Relaxed structures from a DFT study of Rh on Ti's site in Pb2ZrTiO6 (R3m)

They can include metastable forms and reference structures, such as a clean host or a free molecule. Learned potentials proposed many of the starting structures, and made any amorphous part.

A periodic cell (O78Pb26RhTi12Zr13, charge -1), relaxed in r2SCAN with forces of up to 0.11 eV/Å left:
130
Lattice="11.4679 -3.3105 4.7477 8.6009 1.6552 -9.4954 2.867 8.2762 9.4954" pbc="T T T"
O 9.985 2.456 -7.603
Rh 8.602 1.658 -6.37
O 7.119 0.799 -5.251
O 10.084 0.802 -5.253
O 12.927 0.816 -5.299
O 15.781 0.832 -5.314
O 8.604 3.371 -5.251
Pb 11.362 3.249 -4.783
Zr 11.457 0.007 -3.865
Zr 17.192 0.012 -3.874
Zr 8.603 4.958 -3.862
O 12.984 -0.883 -2.862
O 15.675 -0.87 -2.866
O 18.685 -0.855 -2.855
O 17.202 1.766 -2.866
O 12.809 4.087 -2.854
O 5.727 1.753 -2.842
O 11.474 1.754 -2.842
O 7.079 4.095 -2.846
O 10.124 4.095 -2.844
Pb 8.604 1.657 -2.446
Pb 14.334 1.662 -2.423
Pb 11.471 6.614 -2.43
Ti 14.333 -1.651 -1.493
Ti 5.736 3.316 -1.492
Ti 11.477 3.309 -1.49
Ti 17.203 3.315 -1.496
O 2.856 0.005 -0.566
O 8.597 -0.003 -0.564
O 14.321 0.006 -0.57
O 4.297 2.485 -0.556
O 7.17 2.483 -0.562
O 10.034 2.481 -0.565
O 12.907 2.485 -0.552
O 15.757 2.496 -0.573
O 18.633 2.515 -0.552
O 11.473 4.969 -0.554
O 17.189 4.977 -0.569
O 10.043 7.455 -0.563
O 12.89 7.457 -0.568
Pb 17.311 -0.059 -0.036
Pb 5.745 -0.007 -0.02
Pb 11.481 0.008 -0.024
Pb 8.594 4.96 -0.017
Pb 14.348 4.952 -0.019
Zr 14.363 1.641 0.885
Zr 2.882 1.666 0.876
Zr 8.606 1.653 0.875
Zr 11.471 6.607 0.876
Zr 17.196 6.622 0.892
O 11.472 -1.558 1.886
O 4.396 0.775 1.881
O 7.091 0.771 1.877
O 10.127 0.775 1.878
O 12.825 0.771 1.879
O 15.862 0.771 1.892
O 2.866 3.419 1.885
O 8.598 3.403 1.879
O 14.348 3.399 1.881
O 20.074 3.418 1.891
O 7.247 5.725 1.883
O 9.944 5.738 1.882
O 12.991 5.732 1.884
O 15.689 5.726 1.884
O 18.722 5.742 1.88
O 11.471 8.335 1.895
Pb 8.605 -1.652 2.319
Pb 14.35 -1.65 2.317
Pb 5.739 3.319 2.328
Pb 11.477 3.312 2.328
Pb 17.205 3.305 2.324
Pb 8.653 8.311 2.362
Pb 14.285 8.306 2.36
Ti 5.733 0.003 3.254
Ti 11.472 0.004 3.255
Ti 8.603 4.966 3.257
Ti 14.337 4.963 3.255
Ti 20.071 4.962 3.256
O 10.041 -0.839 4.178
O 12.903 -0.837 4.18
O 5.746 1.658 4.175
O 11.471 1.656 4.182
O 17.203 1.658 4.192
O 7.166 4.127 4.182
O 10.033 4.121 4.174
O 12.906 4.117 4.174
O 15.773 4.125 4.181
O 18.633 4.138 4.183
O 4.311 4.154 4.175
O 8.58 6.604 4.198
O 14.355 6.603 4.197
O 20.079 6.626 4.18
Pb 8.603 1.68 4.73
Pb 14.328 1.674 4.731
Pb 5.751 6.62 4.727
Pb 17.186 6.627 4.733
Pb 11.466 6.745 4.713
Zr 5.708 3.299 5.629
Zr 11.468 3.333 5.637
Zr 17.21 3.318 5.64
Zr 8.61 8.283 5.633
O 7.244 2.439 6.624
O 15.681 2.444 6.626
O 9.935 2.459 6.626
O 12.994 2.453 6.628
O 5.725 5.062 6.627
O 11.468 5.069 6.638
O 17.188 5.07 6.632
O 4.381 7.398 6.634
O 7.072 7.396 6.634
O 12.816 7.393 6.649
O 10.113 7.388 6.65
Pb 11.471 -0.05 7.109
Pb 8.607 4.969 7.068
Pb 14.333 4.977 7.064
Ti 14.335 1.663 8.002
Ti 5.737 6.623 8.001
Ti 11.467 6.614 8.002
O 12.904 0.859 8.946
O 14.345 3.322 8.929
O 7.167 5.794 8.932
O 10.029 5.786 8.938
O 12.897 5.786 8.94
O 15.755 5.803 8.931
O 18.612 5.787 8.946
Pb 11.467 3.302 9.474
Zr 14.337 4.967 10.377
O 12.819 4.09 11.382
O 8.62 6.722 11.379
Pb 14.34 4.969 14.186

A periodic cell (O78Pb26RhTi12Zr13, charge +1, atomic moments summing to 1.9 μB), relaxed in r2SCAN with forces of up to 0.17 eV/Å left:
130
Lattice="11.4679 -3.3105 4.7477 8.6009 1.6552 -9.4954 2.867 8.2762 9.4954" pbc="T T T"
O 9.944 2.456 -7.595
Rh 8.604 1.65 -6.357
O 12.874 0.827 -5.335
O 15.768 0.805 -5.298
O 7.138 0.856 -5.306
O 9.965 0.857 -5.345
O 8.556 3.312 -5.301
Pb 11.485 3.322 -4.767
Zr 11.509 -0.023 -3.857
Zr 17.199 0.004 -3.88
Zr 8.604 4.961 -3.858
O 12.988 -0.881 -2.867
O 15.696 -0.885 -2.869
O 5.727 1.75 -2.851
O 11.454 1.747 -2.883
O 17.21 1.742 -2.865
O 10.127 4.09 -2.864
O 12.814 4.08 -2.878
O 18.741 -0.887 -2.825
O 7.077 4.099 -2.848
Pb 8.615 1.647 -2.449
Pb 14.364 1.663 -2.422
Pb 11.47 6.613 -2.44
Ti 14.349 -1.66 -1.486
Ti 5.739 3.304 -1.493
Ti 11.47 3.298 -1.494
Ti 17.208 3.305 -1.493
O 2.831 -0.003 -0.558
O 8.606 -0.001 -0.575
O 14.34 -0.006 -0.567
O 4.29 2.475 -0.552
O 7.165 2.473 -0.557
O 10.035 2.476 -0.568
O 12.907 2.474 -0.573
O 15.767 2.483 -0.569
O 18.646 2.488 -0.563
O 11.477 4.965 -0.56
O 17.201 4.964 -0.565
O 10.054 7.456 -0.568
O 12.883 7.473 -0.564
Pb 5.748 -0.001 -0.035
Pb 11.482 0.006 -0.026
Pb 17.265 -0.033 -0.03
Pb 8.597 4.944 -0.03
Pb 14.343 4.949 -0.032
Zr 8.605 1.644 0.881
Zr 14.353 1.643 0.886
Zr 2.884 1.658 0.878
Zr 11.47 6.598 0.874
Zr 17.225 6.606 0.872
O 11.469 -1.568 1.886
O 7.088 0.744 1.882
O 4.395 0.776 1.874
O 10.122 0.763 1.879
O 12.824 0.77 1.881
O 15.856 0.769 1.893
O 2.87 3.411 1.878
O 8.598 3.399 1.88
O 14.356 3.413 1.875
O 20.08 3.401 1.885
O 7.254 5.741 1.883
O 9.944 5.736 1.874
O 12.986 5.731 1.871
O 18.733 5.741 1.887
O 15.666 5.787 1.877
O 11.446 8.365 1.892
Pb 8.628 -1.66 2.317
Pb 14.348 -1.642 2.31
Pb 5.742 3.311 2.321
Pb 11.474 3.295 2.315
Pb 17.212 3.285 2.325
Pb 8.589 8.226 2.328
Pb 14.474 8.197 2.271
Ti 14.332 4.954 3.248
Ti 5.744 0.001 3.251
Ti 11.474 -0.005 3.25
Ti 8.607 4.952 3.25
Ti 20.078 4.96 3.256
O 10.041 -0.852 4.183
O 12.895 -0.852 4.185
O 5.731 1.643 4.183
O 11.471 1.648 4.181
O 17.196 1.652 4.19
O 4.304 4.128 4.181
O 7.168 4.125 4.179
O 10.039 4.128 4.178
O 12.9 4.136 4.177
O 18.638 4.139 4.184
O 15.775 4.151 4.178
O 8.599 6.612 4.183
O 14.315 6.64 4.161
O 20.092 6.614 4.193
Pb 8.613 1.659 4.722
Pb 14.338 1.652 4.717
Pb 5.742 6.618 4.723
Pb 11.467 6.61 4.723
Pb 17.249 6.582 4.717
Zr 5.744 3.31 5.632
Zr 11.471 3.306 5.628
Zr 17.202 3.304 5.63
Zr 8.604 8.275 5.636
O 7.257 2.421 6.627
O 9.95 2.431 6.628
O 12.982 2.424 6.632
O 15.678 2.437 6.63
O 5.736 5.062 6.634
O 11.47 5.07 6.613
O 17.214 5.063 6.627
O 4.386 7.398 6.631
O 7.086 7.405 6.636
O 10.123 7.394 6.626
O 12.814 7.411 6.606
Pb 11.494 0.033 7.077
Pb 14.345 4.945 7.06
Pb 8.607 4.97 7.061
Ti 14.345 1.652 7.999
Ti 5.739 6.618 7.998
Ti 11.476 6.623 7.994
O 12.903 0.822 8.929
O 14.338 3.308 8.926
O 7.166 5.798 8.936
O 10.037 5.794 8.926
O 12.91 5.79 8.916
O 15.772 5.787 8.921
O 18.636 5.777 8.934
Pb 11.486 3.299 9.47
Zr 14.343 4.964 10.367
O 12.824 4.091 11.379
O 8.559 6.705 11.382
Pb 14.394 4.936 14.099

A periodic cell (O78Pb26RhTi12Zr13, charge -3), relaxed in r2SCAN:
130
Lattice="11.4679 -3.3105 4.7477 8.6009 1.6552 -9.4954 2.867 8.2762 9.4954" pbc="T T T"
Rh 8.209 1.901 -5.604
O 9.16 3.697 -5.463
O 15.804 0.804 -5.325
O 12.949 0.79 -5.223
O 9.957 0.91 -5.031
Pb 11.429 3.293 -4.793
Zr 8.632 5.023 -3.912
Zr 11.445 -0.002 -3.823
Zr 17.232 -0.015 -3.796
O 15.585 -0.819 -2.898
O 5.85 1.717 -2.852
O 17.059 1.801 -2.887
O 7.152 4.053 -2.871
O 10.104 4.066 -2.861
O 12.95 -0.912 -2.836
O 11.57 1.754 -2.805
O 12.818 4.174 -2.809
Pb 8.426 1.754 -2.687
Pb 11.535 6.552 -2.474
O 18.428 -0.713 -2.366
Pb 14.342 1.645 -2.438
Ti 14.381 -1.655 -1.481
Ti 11.472 3.245 -1.486
Ti 5.778 3.346 -1.515
Ti 17.244 3.281 -1.495
O 2.849 0 -0.588
O 14.276 0.043 -0.579
O 4.386 2.439 -0.576
O 18.578 2.392 -0.558
O 15.727 2.567 -0.552
O 11.443 4.952 -0.584
O 9.987 7.365 -0.6
O 12.886 7.44 -0.629
O 10.114 2.457 -0.48
O 12.933 2.524 -0.538
O 7.207 2.562 -0.52
O 17.225 4.951 -0.52
O 8.504 -0.083 -0.439
Pb 17.289 -0.036 -0.124
Pb 8.552 4.87 -0.053
Pb 5.86 -0.026 -0.038
Pb 11.56 0.013 -0.03
Pb 14.432 4.865 -0.038
Zr 2.993 1.726 0.838
Zr 11.494 6.489 0.821
Zr 8.645 1.62 0.855
Zr 14.396 1.641 0.895
Zr 17.179 6.638 0.904
O 1.355 0.847 1.609
O 11.431 8.346 1.605
O 12.795 0.829 1.842
O 8.659 3.406 1.847
O 11.503 -1.548 1.907
O 7.051 0.884 1.89
O 14.337 3.402 1.878
O 19.955 3.456 1.874
O 7.242 5.678 1.876
O 15.74 5.673 1.928
O 13.01 5.767 1.916
O 18.76 5.874 1.918
O 4.347 0.754 1.958
O 10.11 0.762 1.955
O 15.842 0.772 1.977
O 2.751 3.396 1.959
O 9.928 5.854 1.959
Pb 8.94 8.215 2.121
Pb 14.371 -1.681 2.299
Pb 11.492 3.188 2.331
Pb 5.856 3.255 2.304
Pb 17.207 3.38 2.337
Pb 8.524 -1.717 2.355
Pb 13.741 8.637 2.352
Ti 5.683 -0.039 3.276
Ti 11.472 -0.036 3.272
Ti 8.61 4.949 3.269
Ti 20.091 4.947 3.261
Ti 14.326 5.026 3.271
O 10.007 8.449 4.043
O 13.002 -0.763 4.111
O 7.175 3.995 4.123
O 5.769 1.612 4.233
O 11.501 1.652 4.184
O 17.281 1.683 4.167
O 10.053 4.112 4.179
O 12.936 4.07 4.186
O 15.749 4.101 4.205
O 4.327 4.162 4.17
O 18.598 4.197 4.186
O 10.135 -0.863 4.328
O 8.403 6.435 4.335
O 14.299 6.59 4.273
O 20.159 6.605 4.268
Pb 8.531 1.64 4.717
Pb 14.338 1.822 4.691
Pb 5.749 6.585 4.703
Pb 11.464 6.634 4.72
Pb 17.167 6.671 4.745
Zr 5.723 3.295 5.625
Zr 8.593 8.234 5.594
Zr 11.462 3.302 5.651
Zr 17.234 3.33 5.654
O 9.927 2.449 6.648
O 15.705 2.41 6.583
O 7.255 2.508 6.649
O 13.025 2.492 6.631
O 5.739 5.093 6.577
O 4.404 7.431 6.625
O 10.142 7.411 6.641
O 11.396 5.023 6.679
O 17.144 5.058 6.688
O 7.077 7.418 6.66
O 12.839 7.355 6.732
Pb 11.688 -0.201 6.871
Pb 8.677 4.899 7.068
Pb 14.398 5.034 7.066
Ti 14.354 1.704 8.016
Ti 5.78 6.607 7.988
Ti 11.478 6.631 8.021
O 14.485 3.4 8.892
O 9.985 5.793 8.927
O 12.866 5.742 8.972
O 7.152 5.774 8.956
O 15.759 5.886 8.968
O 18.66 5.888 8.988
O 12.951 1.144 9.094
Pb 3.032 8.197 9.332
Pb 11.506 3.359 9.461
Zr 14.356 4.975 10.378
O 12.85 4.051 11.376
O 8.713 6.756 11.367

A periodic cell (O78Pb26RhTi12Zr13, atomic moments summing to 0.9 μB), relaxed in r2SCAN with forces of up to 0.15 eV/Å left:
130
Lattice="11.4679 -3.3105 4.7477 8.6009 1.6552 -9.4954 2.867 8.2762 9.4954" pbc="T T T"
O 9.947 2.456 -7.584
Rh 8.604 1.647 -6.364
O 7.158 0.834 -5.297
O 10.048 0.838 -5.302
O 12.901 0.822 -5.32
O 15.777 0.823 -5.305
O 8.607 3.359 -5.255
Pb 11.402 3.291 -4.781
Zr 11.476 0.004 -3.868
Zr 17.199 0.008 -3.87
Zr 8.606 4.962 -3.86
O 12.986 -0.874 -2.869
O 15.685 -0.876 -2.871
O 5.733 1.755 -2.856
O 11.472 1.755 -2.857
O 17.204 1.761 -2.866
O 12.812 4.089 -2.862
O 18.72 -0.856 -2.831
O 7.078 4.1 -2.848
O 10.126 4.098 -2.846
Pb 8.612 1.666 -2.451
Pb 14.343 1.665 -2.429
Pb 11.472 6.613 -2.443
Ti 14.343 -1.653 -1.495
Ti 5.736 3.311 -1.495
Ti 11.474 3.308 -1.493
Ti 17.204 3.316 -1.496
O 2.845 0.002 -0.564
O 8.602 0.003 -0.573
O 14.336 0.003 -0.57
O 4.292 2.479 -0.556
O 7.168 2.482 -0.564
O 10.035 2.48 -0.562
O 12.905 2.48 -0.56
O 15.766 2.489 -0.567
O 18.635 2.504 -0.554
O 11.476 4.967 -0.556
O 17.193 4.975 -0.569
O 10.049 7.457 -0.569
O 12.888 7.459 -0.571
Pb 5.744 -0.004 -0.024
Pb 11.478 0.003 -0.029
Pb 17.27 -0.017 -0.036
Pb 8.599 4.955 -0.026
Pb 14.347 4.954 -0.027
Zr 14.351 1.646 0.884
Zr 2.878 1.661 0.877
Zr 8.602 1.651 0.879
Zr 11.473 6.603 0.875
Zr 17.21 6.621 0.882
O 11.471 -1.561 1.885
O 4.386 0.772 1.88
O 7.084 0.77 1.879
O 10.122 0.769 1.881
O 12.822 0.77 1.882
O 15.861 0.772 1.886
O 2.867 3.414 1.881
O 8.597 3.406 1.88
O 14.348 3.405 1.88
O 20.076 3.418 1.889
O 7.255 5.743 1.882
O 9.944 5.739 1.878
O 12.995 5.735 1.879
O 15.686 5.746 1.879
O 18.729 5.747 1.882
O 11.468 8.343 1.885
Pb 8.609 -1.654 2.312
Pb 14.342 -1.647 2.311
Pb 5.736 3.315 2.32
Pb 11.476 3.308 2.322
Pb 17.211 3.307 2.321
Pb 14.34 8.248 2.326
Pb 8.614 8.252 2.325
Ti 14.339 4.958 3.249
Ti 5.738 0 3.252
Ti 11.471 -0.001 3.253
Ti 8.605 4.959 3.252
Ti 20.073 4.966 3.253
O 10.04 -0.844 4.183
O 12.897 -0.844 4.185
O 5.74 1.654 4.177
O 11.47 1.653 4.181
O 17.202 1.655 4.187
O 4.309 4.145 4.178
O 7.167 4.133 4.18
O 10.038 4.131 4.178
O 12.904 4.13 4.178
O 15.774 4.136 4.181
O 18.638 4.139 4.185
O 8.595 6.618 4.184
O 14.343 6.616 4.182
O 20.089 6.625 4.186
Pb 8.603 1.67 4.726
Pb 14.337 1.665 4.724
Pb 5.739 6.617 4.718
Pb 17.204 6.621 4.722
Pb 11.472 6.665 4.71
Zr 5.723 3.306 5.63
Zr 11.471 3.316 5.633
Zr 17.203 3.311 5.631
Zr 8.6 8.282 5.632
O 7.249 2.436 6.628
O 9.942 2.448 6.628
O 12.993 2.443 6.629
O 15.681 2.44 6.627
O 5.735 5.069 6.626
O 11.47 5.075 6.616
O 17.202 5.069 6.626
O 4.386 7.402 6.63
O 7.082 7.407 6.632
O 10.123 7.403 6.623
O 12.816 7.405 6.621
Pb 11.48 -0.018 7.104
Pb 8.608 4.97 7.066
Pb 14.343 4.973 7.066
Ti 14.342 1.663 8
Ti 5.734 6.621 7.999
Ti 11.471 6.624 7.995
O 12.906 0.851 8.942
O 14.345 3.319 8.925
O 7.167 5.799 8.932
O 10.033 5.796 8.924
O 12.904 5.795 8.924
O 15.773 5.799 8.928
O 18.643 5.79 8.926
Pb 11.475 3.304 9.47
Zr 14.34 4.967 10.364
O 12.824 4.093 11.379
O 8.606 6.718 11.379
Pb 14.341 4.939 14.132

A periodic cell (O78Pb26RhTi12Zr13, charge +2, atomic moments summing to 2.8 μB), relaxed in r2SCAN:
130
Lattice="11.4679 -3.3105 4.7477 8.6009 1.6552 -9.4954 2.867 8.2762 9.4954" pbc="T T T"
O 9.844 2.56 -7.592
Rh 8.59 1.659 -6.363
O 7.285 0.734 -5.334
O 12.922 0.752 -5.318
O 15.8 0.894 -5.299
O 10.044 0.977 -5.342
O 8.457 3.247 -5.325
Pb 11.476 3.327 -4.778
Zr 11.486 -0.011 -3.86
Zr 17.189 0.01 -3.868
Zr 8.594 4.999 -3.858
O 12.91 -0.984 -2.863
O 15.61 -0.775 -2.879
O 5.845 1.76 -2.889
O 11.563 1.752 -2.867
O 17.275 1.754 -2.869
O 10.053 3.995 -2.882
O 7.016 4.197 -2.868
O 12.748 4.181 -2.876
O 18.648 -1.004 -2.826
Pb 8.586 1.656 -2.46
Pb 14.332 1.666 -2.442
Pb 11.469 6.633 -2.446
Ti 14.33 -1.646 -1.49
Ti 5.724 3.304 -1.506
Ti 11.448 3.309 -1.499
Ti 17.19 3.307 -1.491
O 8.5 0.011 -0.574
O 14.238 0.006 -0.57
O 4.316 2.396 -0.568
O 10.059 2.416 -0.566
O 15.805 2.411 -0.556
O 18.681 2.549 -0.574
O 7.188 2.559 -0.568
O 12.925 2.57 -0.559
O 11.359 4.981 -0.561
O 17.125 4.966 -0.561
O 12.916 7.392 -0.56
O 10.08 7.565 -0.554
O 2.705 -0.005 -0.545
Pb 5.741 -0.005 -0.036
Pb 11.449 0.013 -0.035
Pb 17.182 0.006 -0.032
Pb 8.579 4.958 -0.041
Pb 14.314 4.962 -0.037
Zr 2.877 1.663 0.87
Zr 8.587 1.66 0.882
Zr 14.317 1.661 0.882
Zr 11.447 6.611 0.87
Zr 17.198 6.618 0.877
O 11.541 -1.562 1.887
O 4.317 0.699 1.889
O 10.055 0.696 1.884
O 15.79 0.681 1.865
O 7.018 0.851 1.881
O 12.76 0.851 1.886
O 2.95 3.411 1.868
O 8.669 3.421 1.878
O 14.427 3.417 1.884
O 20.167 3.407 1.889
O 12.909 5.649 1.872
O 7.194 5.689 1.878
O 18.665 5.666 1.883
O 9.884 5.843 1.88
O 15.6 5.872 1.883
O 11.603 8.403 1.9
Pb 8.607 -1.656 2.31
Pb 14.294 -1.636 2.299
Pb 5.73 3.312 2.312
Pb 11.46 3.318 2.303
Pb 17.198 3.292 2.306
Pb 8.48 8.21 2.275
Pb 14.428 8.226 2.278
Ti 5.731 0.007 3.257
Ti 11.454 0.006 3.252
Ti 8.586 4.968 3.25
Ti 14.318 4.969 3.252
Ti 20.06 4.976 3.261
O 10.073 -0.926 4.189
O 12.916 -0.772 4.187
O 5.638 1.656 4.19
O 11.369 1.652 4.187
O 17.088 1.651 4.177
O 7.187 4.081 4.18
O 12.929 4.069 4.185
O 18.666 4.066 4.181
O 4.328 4.211 4.181
O 10.056 4.221 4.185
O 15.791 4.23 4.188
O 8.494 6.644 4.172
O 14.202 6.645 4.165
O 19.962 6.622 4.196
Pb 8.588 1.663 4.714
Pb 14.317 1.657 4.707
Pb 5.689 6.608 4.712
Pb 11.457 6.629 4.709
Pb 17.227 6.619 4.7
Zr 5.73 3.318 5.637
Zr 11.45 3.328 5.617
Zr 17.172 3.306 5.617
Zr 8.553 8.264 5.64
O 12.889 2.318 6.633
O 7.201 2.364 6.637
O 9.902 2.5 6.625
O 15.604 2.525 6.628
O 5.8 5.077 6.629
O 11.548 5.078 6.616
O 17.343 5.06 6.631
O 4.307 7.325 6.637
O 10.049 7.319 6.618
O 7.014 7.507 6.646
O 12.745 7.504 6.601
Pb 11.494 0.133 7.025
Pb 8.595 4.967 7.063
Pb 14.318 4.984 7.051
Ti 14.333 1.659 7.998
Ti 5.714 6.619 8.007
Ti 11.45 6.639 7.987
O 12.93 0.723 8.915
O 14.234 3.304 8.929
O 10.064 5.735 8.93
O 15.813 5.715 8.926
O 7.188 5.872 8.932
O 12.932 5.874 8.91
O 18.698 5.897 8.922
Pb 11.449 3.341 9.46
Zr 14.318 4.972 10.361
O 12.754 4.192 11.385
O 8.653 6.718 11.381
Pb 14.365 4.973 14.079

A periodic cell (O36Pb12RhTi5Zr6, charge -1), relaxed in r2SCAN with forces of up to 0.41 eV/Å left:
60
Lattice="5.7339 -6.621 -4.7477 -2.867 8.2762 -4.7477 5.7339 6.621 4.7477" pbc="T T T"
O 4.21 2.483 -7.635
Pb 2.959 4.912 -7.153
Rh 2.854 1.67 -6.358
O 5.84 -1.656 -5.26
O 4.356 0.844 -5.261
O 4.238 5.852 -5.311
O 2.822 3.387 -5.248
O 1.343 5.798 -5.24
O 7.086 5.813 -5.235
Pb 0.201 3.281 -4.838
Pb 5.72 3.308 -4.784
Zr 5.615 0.002 -3.885
Zr 8.646 4.926 -3.879
Zr 2.896 4.992 -3.858
O 7.241 -0.763 -2.872
O 5.836 1.771 -2.859
O 7.081 4.142 -2.852
O 8.557 6.689 -2.863
O 2.848 6.756 -2.852
O 4.123 9.163 -2.883
O 4.178 -0.903 -2.806
O 1.411 4.057 -2.838
O 4.401 4.097 -2.835
O 1.42 9.008 -2.843
O 7.147 9.081 -2.789
Pb 8.373 1.541 -2.495
Pb 2.637 1.738 -2.514
Pb 5.926 6.606 -2.445
Pb 0.025 6.787 -2.427
Ti 8.634 -1.663 -1.489
Ti 2.876 -1.634 -1.495
Ti -0.079 3.345 -1.503
Ti 5.694 3.317 -1.494
Ti 2.887 8.288 -1.496
O 1.434 2.492 -0.571
O 7.154 2.499 -0.56
O 2.823 9.959 -0.562
O 4.21 12.484 -0.563
O 2.739 0.005 -0.536
O 8.499 0.024 -0.539
O 4.33 2.478 -0.517
O 10.06 2.521 -0.49
O 5.792 4.964 -0.529
O 7.118 7.423 -0.48
O 1.458 7.454 -0.531
O 4.268 7.479 -0.536
Pb 0.135 -0.042 -0.129
Pb 2.672 5.018 -0.062
Pb 8.444 5.058 -0.065
Pb 5.789 0.012 -0.03
Zr 2.878 1.709 0.841
Zr 8.634 1.674 0.84
Zr 5.654 6.632 0.873
O 2.724 3.449 1.895
O 8.431 3.423 1.903
O 4.177 5.774 1.947
O 7.2 5.779 1.899
O 5.813 8.376 1.912
O 4.426 10.731 1.919
Pb 5.905 3.271 2.271

A periodic cell (O36Pb12RhTi5Zr6, charge +1, atomic moments summing to 1.9 μB), relaxed in r2SCAN with forces of up to 0.47 eV/Å left:
60
Lattice="5.7339 -6.621 -4.7477 -2.867 8.2762 -4.7477 5.7339 6.621 4.7477" pbc="T T T"
O 4.173 2.498 -7.526
Rh 2.833 1.644 -6.323
O 5.588 -1.635 -5.269
O 2.682 3.324 -5.266
O 1.455 5.851 -5.297
O 7.209 5.853 -5.284
O 4.133 0.901 -5.243
O 4.344 5.74 -5.242
Pb 2.974 -1.674 -4.781
Pb 0.087 3.264 -4.789
Pb 5.804 3.274 -4.796
Zr 2.888 4.932 -3.862
Zr 8.62 4.94 -3.857
Zr 5.841 -0.051 -3.841
O 4.184 -0.775 -2.862
O 5.665 1.744 -2.861
O 6.99 4.146 -2.858
O 1.476 9.029 -2.868
O 7.234 -0.948 -2.793
O 4.295 4.04 -2.787
O 1.225 4.214 -2.842
O 2.763 6.696 -2.831
O 8.538 6.715 -2.833
O 7.229 9.022 -2.801
O 4.182 9.056 -2.802
Pb 3.064 1.567 -2.483
Pb 8.803 1.68 -2.464
Pb 0.197 6.55 -2.5
Pb 5.648 -3.318 -2.424
Pb 5.774 6.515 -2.435
Ti 2.824 -1.678 -1.472
Ti 8.578 -1.663 -1.465
Ti 0.031 3.304 -1.468
Ti 5.754 3.28 -1.494
Ti 2.881 8.276 -1.477
O 1.353 7.453 -0.558
O 2.842 -0.005 -0.537
O 8.654 -0.024 -0.496
O 4.323 2.419 -0.527
O 10.066 2.416 -0.507
O 7.17 2.501 -0.517
O 1.429 2.564 -0.5
O 5.616 4.941 -0.524
O 7.084 7.444 -0.546
O 4.231 7.452 -0.496
O 2.717 9.927 -0.523
O 4.335 12.37 -0.49
Pb 3.011 4.913 -0.051
Pb 5.643 -0.016 -0.027
Zr 2.811 1.638 0.873
Zr 8.533 1.651 0.867
Zr 5.777 6.598 0.9
O 3.018 3.4 1.907
O 8.731 3.403 1.894
O 7.226 5.676 1.93
O 4.22 5.796 1.925
O 5.704 8.368 1.929
O 4.256 10.603 1.961
Pb 5.585 3.293 2.298
Pb 5.63 6.556 4.595

A periodic cell (O78Pb26RhTi12Zr13, charge +1, atomic moments summing to 1.9 μB), relaxed in r2SCAN:
130
Lattice="11.4679 -3.3105 4.7477 8.6009 1.6552 -9.4954 2.867 8.2762 9.4954" pbc="T T T"
O 9.973 2.485 -7.585
Rh 8.627 1.659 -6.372
O 12.894 0.841 -5.347
O 15.798 0.826 -5.302
O 7.149 0.861 -5.329
O 9.956 0.895 -5.326
O 8.524 3.325 -5.308
Pb 11.543 3.316 -4.79
Zr 11.561 -0.029 -3.881
Zr 17.222 0.014 -3.892
Zr 8.642 4.96 -3.869
O 13.02 -0.881 -2.877
O 15.725 -0.87 -2.873
O 18.77 -0.887 -2.853
O 11.47 1.746 -2.897
O 17.285 1.746 -2.867
O 5.764 1.763 -2.864
O 7.079 4.148 -2.858
O 10.143 4.077 -2.868
O 12.835 4.088 -2.896
Pb 8.74 1.603 -2.471
Pb 14.396 1.666 -2.428
Pb 11.508 6.631 -2.449
Ti 14.383 -1.66 -1.492
Ti 5.786 3.295 -1.501
Ti 11.509 3.309 -1.511
Ti 17.238 3.321 -1.499
O 2.869 0.001 -0.566
O 8.634 0.001 -0.584
O 14.353 0 -0.574
O 4.333 2.463 -0.562
O 7.203 2.498 -0.553
O 10.084 2.464 -0.573
O 12.948 2.49 -0.59
O 15.808 2.476 -0.577
O 18.691 2.529 -0.57
O 11.495 4.971 -0.576
O 17.209 4.973 -0.568
O 10.099 7.484 -0.578
O 12.926 7.467 -0.572
Pb 5.763 0.012 -0.049
Pb 11.515 0.006 -0.038
Pb 17.313 -0.04 -0.049
Pb 8.629 4.945 -0.03
Pb 14.379 4.959 -0.041
Zr 8.636 1.647 0.867
Zr 14.389 1.645 0.878
Zr 2.9 1.654 0.872
Zr 11.506 6.606 0.865
O 11.499 -1.564 1.878
O 10.137 0.749 1.877
O 4.418 0.775 1.86
O 7.112 0.756 1.872
O 12.836 0.794 1.87
O 15.858 0.761 1.906
O 2.947 3.42 1.861
O 8.653 3.401 1.869
O 14.404 3.421 1.865
O 20.135 3.408 1.874
O 7.278 5.728 1.874
O 13.008 5.72 1.857
O 18.762 5.732 1.878
O 9.973 5.754 1.867
O 15.686 5.821 1.872
O 11.484 8.373 1.878
Pb 14.549 8.193 2.238
Pb 8.712 -1.638 2.294
Pb 14.405 -1.633 2.299
Pb 5.746 3.318 2.3
Pb 11.496 3.31 2.302
Pb 17.254 3.253 2.309
Pb 8.635 8.222 2.316
Ti 5.783 0.01 3.235
Ti 11.516 0.005 3.245
Ti 8.636 4.954 3.242
Ti 14.371 4.957 3.236
Ti 20.111 4.967 3.239
O 10.082 -0.859 4.172
O 12.946 -0.821 4.173
O 5.737 1.651 4.165
O 11.484 1.657 4.173
O 17.201 1.659 4.185
O 4.344 4.14 4.174
O 7.208 4.112 4.175
O 10.07 4.138 4.17
O 12.931 4.141 4.161
O 18.677 4.137 4.17
O 15.806 4.17 4.176
O 8.611 6.614 4.173
O 14.309 6.649 4.154
O 20.121 6.62 4.185
Pb 14.399 1.64 4.707
Pb 8.656 1.679 4.713
Pb 5.784 6.627 4.713
Pb 11.53 6.6 4.703
Pb 17.296 6.572 4.707
Zr 5.778 3.313 5.622
Zr 11.514 3.307 5.618
Zr 17.242 3.307 5.62
Zr 8.65 8.278 5.625
O 7.279 2.399 6.614
O 13.016 2.42 6.627
O 9.976 2.461 6.619
O 15.709 2.466 6.626
O 5.782 5.059 6.628
O 11.539 5.079 6.596
O 17.257 5.071 6.613
O 4.415 7.389 6.621
O 7.12 7.411 6.625
O 10.143 7.373 6.623
O 12.825 7.46 6.591
Pb 11.476 0.025 7.068
Pb 14.389 4.923 7.054
Pb 8.639 4.989 7.055
Ti 14.37 1.642 7.989
Ti 5.773 6.625 7.99
Ti 11.513 6.62 7.984
O 12.946 0.808 8.922
O 14.355 3.307 8.918
O 7.204 5.815 8.93
O 10.077 5.787 8.918
O 12.949 5.801 8.905
O 15.809 5.774 8.911
O 18.657 5.777 8.931
Pb 11.525 3.303 9.455
Zr 8.666 4.956 10.359
Zr 14.383 4.97 10.353
O 12.857 4.112 11.373
O 8.574 6.711 11.374
Pb 14.38 4.926 14.095
